formula  space group  system  functional  remark  result  measured
LaCuAs  P6̄m2  -  r2SCAN  -  near-Fermi-level density of states (DOS, window half-width ≈ 0.2 eV) 0.736 states/eV per atom; average band velocity magnitude at EF 3.034 10⁵ m/s; intraband plasma frequency ωp (isotropic average) 3.197 eV; ħω_p,ab 3.371 eV; ħω_p,c 2.818 eV; ρ0λ averaged over transport directions 17.71 10⁻¹⁶ Ω m²  -
Pb3S2Se  C2/c  -0.8% biaxial strain in the (001) plane  HSE06  -  theoretical band gap 0.72 eV  -
Hf4AuC2P  P-6m2  -  LDA  -  formation energy -0.98 eV/atom  -
4H-zinc sulphide  -  -  r2SCAN  -  atomic volume 19.6 A^3/atom  volume = 19.81 Å³/atom (4-layer polytype, diffraction)
La₂Au  P3̄m1  -  HSE06  without LO-TO splitting  highest phonon wavenumber at q = 0 (without LO–TO splitting) 99 cm⁻¹  -
BaCa₈As₆  R3̄  keeping the BaSr₈As₆ lattice  PBEsol  -  ⟨dNN⟩ 3.078 Å; average distance from the Ca site to its first coordination shell 3.311 Å  -
CdVPd2  P4/mmm  -  HSE06  -  atomic volume 15.3 A^3/atom  -
Cd₆SeS₃Te₂  C2  strained +2.4% in shear between [100] and [010]  HSE06  -  theoretical direct band gap 1.383 eV; energy difference ΔE with respect to the unstrained lattice 1.187 meV atom⁻¹; shear stress 0.545 GPa  -